Simulation summary

formula, symmetry, case, method, remark, highest spin magnetic moment among all atomic sites [μ_B], experimental value
MnSr2O3F, P4/nmm, "(100) surface plane, 3.8 Å thin film", DFT (r2SCAN), not the ground state, 3.290, -
MnScF5, C2/c, -, optPBE-vdW, -, 4.560, -
two-layer pseudowollastonite (CaSiO3), C2/c, "Zr substituting for Ca (site 2 of 2), 1 in 6", DFT (PBEsol), doubtful: two programs disagree under PBEsol, 0.821, -
zinc-blende magnesium telluride, -, "Na_Mg, site fraction 1/16", SCAN+rVV10, -, 0.089, -
MnMg2I6, P-31m, -, hybrid DFT (HSE06), -, 4.539, -
KFeSe2, C2/c, -, DFT (PBEsol), -, 2.693, "ordered moment 3 μB (for Fe, moment perpendicular to chain)"
CeKSe4, P4/nbm, "(100) surface plane, 9.4 Å thin film", DFT (r2SCAN), -, 0.960, -
Pt3VS3Se5, Cm, "free-standing 2D crystal, number of layers: 2", rVV10, -, 1.068, -
cupric molybdate, Cmcm, -, r2SCAN+rVV10, -, 0.710, -
Sr2RuZnO6, C2/m, "Na substituting for Sr, 1 in 8", DFT (r2SCAN), -, 1.058, -
VZnO3, P-1, "(001) surface plane, 10.0 Å thin film", hybrid DFT (HSE06), -, 0.801, -
Sr4RuGaO8, Cmmm, -, vdW-DF, not the ground state, 1.791, -
alpha-bismuth iron oxide, -, -, LDA+U, -, 4.122, "ordered moment 3.9 μB (for Fe, give or take 0.2, including the spin that spreads onto neighbouring oxygen, at 5 K, by inelastic neutron scattering, on a single crystal)"
RuSr2NaO6, P2_1/c, "Va_Ru^{×}, 40-atom supercell", DFT (r2SCAN), doubtful, 0.819, -
SnHfSr2O6, P2_1/c, "Nb_Hf, site fraction 1/4", DFT (r2SCAN), doubtful, 0.542, -
Na4NiTeO6, P-1, -, SCAN+rVV10, -, 1.659, -
AlRuCrHf, F-43m, -, DFT (PBEsol), "doubtful: the moment doesn't fit the electron count, so bands are partly filled on this k-mesh", 2.807, -
Sr3CoPtO6, R-3c, -, DFT (r2SCAN), -, 2.605, -
silver iron disulfide, I-42d, -, DFT (LDA), -, 3.245, -
Cs2KRhCl6, Fm-3m, "neutral Cs vacancy, 40-atom cell", DD-RSH-CAM, doubtful: the result may have an error that comes from the set-up or the analysis, 0.242, -
RuEu2H6, Fm-3m, "(110) surface plane, 5.2 Å thin film", DFT (PBEsol), -, 6.703, -
Ni3PtO6, R3, -, HLE16, -, 1.392, -
Cu2UP2, P-3m1, "(11-20) surface plane, 7.7 Å thin film", hybrid DFT (HSE06), -, 2.009, -
holmium chromate(V), I4_1/amd, "(100) surface plane, 10.7 Å thin film", DFT (PBEsol), doubtful, 3.699, -
VSnPtSe6, Cm, "sheet, 1 layer", HSEsol, -, 1.326, -
YHBrI, -, "Va_Y^{×} in a sheet, 36-atom supercell", DFT (PBEsol), "doubtful: differences from other cells or methods may come from unequal k-meshes, smearings or other settings", 0.379, -
double perovskite FeCa2SbO6, -, -, N12, not the ground state, 3.870, -
ferrous dititanate, P-1, -, AM05, -, 3.556, -
gadolinium sesquioxide, -, "slab cut parallel to the (11-20) plane, approx. thickness 7 Å, Sc instead of the outermost Gd", DFT (r2SCAN), -, 6.881, -
GaFe2Sr3O9, P-3m1, -, HISS, -, 3.463, -
FeNaCs2H6, P-3m1, "(11-20) surface plane, 9.2 Å thin film", hybrid DFT (HSE06), -, 0.971, -
MnTiO4, P2_1/c, -, DFT (PBEsol), -, 2.359, -